First-principles data

When Ba1 Pb3 S4 (space group P4/mmm) is calculated with DFT-PBEsol, the ρ_calc is 6.741 g cm⁻³, the average nearest-neighbour interatomic distance is 2.951 Å, the cell length a is 4.259 Å, the length of lattice vector c is 12.05 Å and the average Pb-site bond length (6 nearest neighbors) is 3.001 Å. When Mg2VO3 (space group C2/m) is calculated with DFT-PBEsol, the ρ_calc is 4.381 g cm⁻³, the average nearest-neighbour interatomic distance is 2.071 Å, the cell length a is 5.022 Å, the cell length b is 2.998 Å, the length of lattice vector c is 7.428 Å and the cell angle beta (conventional cell) is 90.44 degrees. We ran DFT-PBEsol on Cr2 N5 V1 Zr2 (space group R3m) and found that its ρ_calc is 6.933 g cm⁻³, its average nearest-neighbour interatomic distance is 2.103 Å, its cell length a is 3.081 Å, its length of lattice vector c is 35.61 Å and its average Zr-site bond length (6 nearest neighbors) is 2.223 Å. When Au1 Mn4 Ta1 (space group F-43m) is calculated with DFT-PBEsol, the ρ_calc is 13.22 g cm⁻³, the average nearest-neighbour interatomic distance is 2.474 Å, the cell length a is 6.696 Å and the average Mn-site bond length (6 nearest neighbors) is 2.368 Å. We ran DFT-PBEsol on Ca1 Cd1 Cu4 Mg4 (space group P-1) and found that its ρ_calc is 4.465 g cm⁻³, its average nearest-neighbour interatomic distance is 2.600 Å, its cell length a is 5.873 Å, its cell length b is 6.126 Å, its length of lattice vector c is 6.306 Å and its average Cd-site bond length (6 nearest neighbors) is 2.784 Å. When Se1 Si1 Ta2 Te1 (space group P3m1) is calculated with r2SCAN+D3(BJ), the ρ_calc is 9.193 g cm⁻³, the average nearest-neighbour interatomic distance is 2.593 Å, the cell length a is 3.635 Å, the length of lattice vector c is 9.416 Å and the average Si-site bond length (6 nearest neighbors) is 2.498 Å. When Ba1 Ca2 Cd1 O8 Si2 (space group P-3m1) is calculated with DFT-r2SCAN, the ρ_calc is 4.481 g cm⁻³, the average nearest-neighbour interatomic distance is 1.829 Å, the cell length a is 5.650 Å, the length of lattice vector c is 6.891 Å and the average Cd-site bond length (6 nearest neighbors) is 2.217 Å. We ran DFT-r2SCAN on Ba1 Pt1 Sn1 (space group P213) and found that its ρ_calc is 8.204 g cm⁻³, its average nearest-neighbour interatomic distance is 2.828 Å, its cell length a is 7.148 Å and its average Sn-site bond length (3 nearest neighbors) is 2.593 Å. When Mg1 Nd1 O1 P1 (space group R-3m) is calculated with DFT-PBEsol, the ρ_calc is 4.898 g cm⁻³, the average nearest-neighbour interatomic distance is 2.383 Å, the cell length a is 4.047 Å, the length of lattice vector c is 30.90 Å and the average Mg-site bond length (4 nearest neighbors) is 2.527 Å. We ran DFT-PBEsol on Fe1 O6 Rb2 Se2 (space group R-3m) and found that its ρ_calc is 4.608 g cm⁻³, its average nearest-neighbour interatomic distance is 1.975 Å, its cell length a is 5.592 Å, its length of lattice vector c is 19.19 Å and its average Rb-site bond length (3 nearest neighbors) is 2.907 Å. When Au4 Cu4 Ru1 (space group I4/mmm) is calculated with DFT-r2SCAN, the ρ_calc is 14.39 g cm⁻³, the average nearest-neighbour interatomic distance is 2.637 Å, the cell length a is 8.612 Å, the length of lattice vector c is 3.558 Å and the average Au-site bond length (12 nearest neighbors) is 2.796 Å. When NbMo3Se7Te (space group P3m1) is calculated with r2SCAN+D3(BJ), the ρ_calc is 6.876 g cm⁻³, the average nearest-neighbour interatomic distance is 2.561 Å, the cell length a is 3.370 Å, the length of lattice vector c is 26.05 Å and the average Mo-site bond length (6 nearest neighbors) is 2.566 Å. When ordered PtGe0.4Si0.6 (space group P2/m) (at a pressure of 4.5 GPa) is calculated with DFT-r2SCAN, the ρ_calc is 12.53 g cm⁻³, the average nearest-neighbour interatomic distance is 2.516 Å and the average Pt-site bond length (12 nearest neighbors) is 2.838 Å. We ran DFT-PBEsol on Ag3 Zn1 (space group Fm-3m) and found that its ρ_calc is 10.09 g cm⁻³, its average nearest-neighbour interatomic distance is 2.750 Å, its cell length a is 6.350 Å and its average Ag-site bond length (8 nearest neighbors) is 2.750 Å. When O6 Pb3 Sn1 (space group R3) is calculated with r2SCAN+rVV10, the ρ_calc is 8.369 g cm⁻³, the average nearest-neighbour interatomic distance is 2.132 Å, the cell length a is 5.596 Å and the mean radius of the first coordination shell around the lead site is 2.240 Å. We ran DFT-r2SCAN on Se3 Sn1 Sr1 (space group Pm-3m) and found that its ρ_calc is 5.007 g cm⁻³, its average nearest-neighbour interatomic distance is 2.857 Å, its cell length a is 5.278 Å and its average Se-site bond length (2 nearest neighbors) is 2.639 Å. We ran DFT-PBEsol on Hg6 Se5 Te1 (space group P1) and found that its ρ_calc is 9.142 g cm⁻³, its average nearest-neighbour interatomic distance is 2.554 Å, its cell length a is 4.333 Å, its cell length b is 7.427 Å, its length of lattice vector c is 10.62 Å and its average Hg-site bond length (4 nearest neighbors) is 2.805 Å. We ran DFT-PBEsol on In2Au4SbAs (space group I4/mmm) and found that its ρ_calc is 11.71 g cm⁻³, its average nearest-neighbour interatomic distance is 2.745 Å, its cell length a is 5.550 Å, its length of lattice vector c is 11.17 Å and its average As-site bond length (6 nearest neighbors) is 2.748 Å. When Ca1 H6 Ti1 (space group R-3m) is calculated with DFT-HSE06, the ρ_calc is 1.978 g cm⁻³, the average nearest-neighbour interatomic distance is 1.876 Å, the cell length a is 6.456 Å, the length of lattice vector c is 6.558 Å and the mean radius of the first coordination shell around the hydrogen site is 1.798 Å. We ran DFT-r2SCAN on Be1 F6 Ge1 K1 Na1 (space group R3) and found that its ρ_calc is 2.690 g cm⁻³, its average nearest-neighbour interatomic distance is 1.818 Å, its cell length a is 5.543 Å, its length of lattice vector c is 17.93 Å and its mean radius of the first coordination shell around the fluorine site is 1.662 Å. We ran DFT-r2SCAN on Al1 Cd1 Hf1 Pd1 (space group F-43m) and found that its ρ_calc is 10.00 g cm⁻³, its average nearest-neighbour interatomic distance is 2.839 Å, its cell length a is 6.556 Å and its average Cd-site bond length (8 nearest neighbors) is 2.839 Å. We ran DFT-HSE06 on Ca1 F1 H1 (space group P4222) and found that its ρ_calc is 2.458 g cm⁻³, its average nearest-neighbour interatomic distance is 2.361 Å, its cell length a is 5.456 Å and its length of lattice vector c is 5.454 Å. We ran DFT-PBEsol on Ag2 As2 Ba1 (space group I4/mmm) and found that its ρ_calc is 7.404 g cm⁻³, its average nearest-neighbour interatomic distance is 2.813 Å, its cell length a is 4.484 Å, its length of lattice vector c is 11.22 Å and its average Ag-site bond length (4 nearest neighbors) is 2.693 Å. Measurements on Ag2 As2 Ba1 (I4/mmm) find a = 4.603, c = 10.867 Å (295 K, diffraction). We ran DFT-r2SCAN on ordered In0.5Al1.5NP (space group P3m1) and found that its ρ_calc is 3.593 g cm⁻³, its average nearest-neighbour interatomic distance is 2.128 Å, its cell length a is 3.590 Å, its length of lattice vector c is 11.83 Å and its average In-site bond length (4 nearest neighbors) is 2.185 Å. We ran r2SCAN+D3(BJ) on ReF6 (space group R-3) and found that its ρ_calc is 5.143 g cm⁻³, its average nearest-neighbour interatomic distance is 1.837 Å, its cell length a is 4.938 Å, its length of lattice vector c is 13.77 Å and its average Re-site bond length (6 nearest neighbors) is 1.837 Å. In experiments on ReF6 (cubic, Im-3m), the density is 4.06 g/cm³ (crystalline solid). We ran DFT-r2SCAN on Cs1 Po1 (space group F-43m) and found that its ρ_calc is 3.209 g cm⁻³, its average nearest-neighbour interatomic distance is 3.859 Å, its cell length a is 8.911 Å and its shortest interatomic distance involving Cs is 3.859 Å. We ran DFT-PBEsol on Ni2Ag3Cu2 (space group C2/m) and found that its ρ_calc is 10.10 g cm⁻³, its average nearest-neighbour interatomic distance is 2.516 Å, its cell length a is 8.487 Å, its cell length b is 3.740 Å, its length of lattice vector c is 5.926 Å and its cell angle beta (conventional cell) is 96.70 degrees. We ran DFT-r2SCAN on Cd1 Co1 O2 (space group P4/nmm) (remark: not the ground state) and found that its ρ_calc is 7.427 g cm⁻³, its average nearest-neighbour interatomic distance is 2.078 Å, its cell length a is 3.197 Å, its length of lattice vector c is 8.897 Å and its average Co-site bond length (6 nearest neighbors) is 2.192 Å. We ran DFT-PBEsol on Ru3Co2Ni5 (space group R-3m) and found that its ρ_calc is 10.44 g cm⁻³, its average nearest-neighbour interatomic distance is 2.411 Å, its cell length a is 4.001 Å, its length of lattice vector c is 24.59 Å and its mean radius of the first coordination shell around the nickel site is 2.538 Å. When Co1 Mo2 Ni1 Si2 (space group F-43m) is calculated with DFT-r2SCAN, the ρ_calc is 7.181 g cm⁻³, the average nearest-neighbour interatomic distance is 2.365 Å, the cell length a is 11.06 Å and the average Co-site bond length (8 nearest neighbors) is 2.392 Å. We ran DFT-r2SCAN on Cr3 Cu2 S8 Sb1 (space group R-3m) and found that its ρ_calc is 4.358 g cm⁻³, its average nearest-neighbour interatomic distance is 2.330 Å, its cell length a is 7.042 Å, its length of lattice vector c is 17.60 Å and its average Sb-site bond length (6 nearest neighbors) is 2.533 Å. When Y3Au (space group Cmcm) is calculated with DFT-r2SCAN, the ρ_calc is 6.698 g cm⁻³, the average nearest-neighbour interatomic distance is 2.986 Å, the cell length a is 3.733 Å, the cell length b is 12.65 Å, the length of lattice vector c is 9.738 Å and the average Au-site bond length (6 nearest neighbors) is 2.990 Å.